First-principles data

DFT (r2SCAN) run on CaSn2P2 (R-3m) finished: volumetric mass density = 4.58 g/cm³, energy above the lowest-energy combination of other phases = -17 meV per atom, cohesive energy = 3.67 eV/atom, electronic density of states at the Fermi level N(EF) = 0.07 per eV per atom
DFT (r2SCAN) run on LuZnBe(PO4)F4 (Pmma) finished: shear modulus G = 54 GPa, elastic modulus (E) = 141 GPa
r2SCAN+rVV10 run on inverse perovskite Ba3PbO finished: formation energy = -1.65 eV/atom
r2SCAN+rVV10 run on NaBaMg2Cl7 (Imma) finished: calculated band gap Eg = 5.42 eV
r2SCAN+rVV10 run on Ta2MoTe2 (I4/mmm) finished: bulk modulus K = 68 GPa
DFT (r2SCAN) run on CsTi30Ga9C18O6 (P-62m) finished: volumetric mass density = 4.96 g/cm³, energy above the lowest-energy combination of other phases = 29 meV per atom, cohesive energy = 6.26 eV/atom, electronic density of states at the Fermi level N(EF) = 0.37 per eV per atom
DFT (r2SCAN) run on Li3Y7Ge2S8 (R3m) finished: formation energy = -1.89 eV/atom
r2SCAN+rVV10 run on Cd2Zn3I8 (P2_1/m) finished: energy above the lowest-energy combination of other phases = 37 meV per atom
DFT (r2SCAN) run on Y2ZnSe4 (R-3m) finished: volume per atom = 27.1 Å^3/atom
r2SCAN+U run on γ-Fe2WO6 finished: volume per atom = 10.6 Å^3/atom [experimental value: volume 10.59 Å³/atom (diffraction)]
r2SCAN+rVV10 run on RbNbMo2Se6 (P-62m) finished: volumetric mass density = 5.37 g/cm³, energy above the lowest-energy combination of other phases = -26 meV per atom, cohesive energy = 4.58 eV/atom
DFT (r2SCAN) run on In2TiO5 (Pnma) finished: calculated band gap Eg = 2.75 eV
DFT (r2SCAN) run on LiAsTeO6(110) surface (P4_2nm) finished: surface energy = 1.09 J m-2
DFT (r2SCAN) run on Hf2ZrTaO3NS4 (P1) finished: volumetric mass density = 7.48 g/cm³, cohesive energy = 6.64 eV/atom
DFT (r2SCAN) run on SrNi2B2C (I4/mmm) finished: magnetic moment per atom = 0.00 μB per atom
r2SCAN+rVV10 run on bcc Ba(110) surface finished: surface energy = 0.41 J m-2
BEEF-vdW, on RPBE's structures run on TiN(100) surface, slab: large finished: adsorption energy ΔE_H calculated with the BEEF-vdW functional = 0.37 eV
r2SCAN+rVV10 run on InGa3S5 (P1) finished: shear modulus G = 18 GPa, elastic modulus (E) = 44 GPa
DFT (r2SCAN) run on Ba4PdPt3Si4 (P1) finished: mean E_vac for a set of vacancies = 1.81 eV
DFT (PBEsol) run on LaPt (P6_3/mmc) finished: mean E_vac for a set of vacancies = 1.71 eV
r2SCAN+rVV10 run on SrMgSbF (R-3m) finished: magnetic moment per atom = 0.00 μB per atom
r2SCAN+U run on MoO3 (Pc) finished: formation energy = -1.88 eV/atom [experimental value: MoO3 (Pnma): formation enthalpy -754.3 kJ/mol, or -1.954 eV/atom]
HSE06+D3 run on Cu2CdSnTeSe3 (Cm) finished: calculated band gap Eg = 0.75 eV
DFT (r2SCAN) run on ordered Ga0.25Al0.75As (P-43m) finished: shear modulus G = 45 GPa, elastic modulus (E) = 113 GPa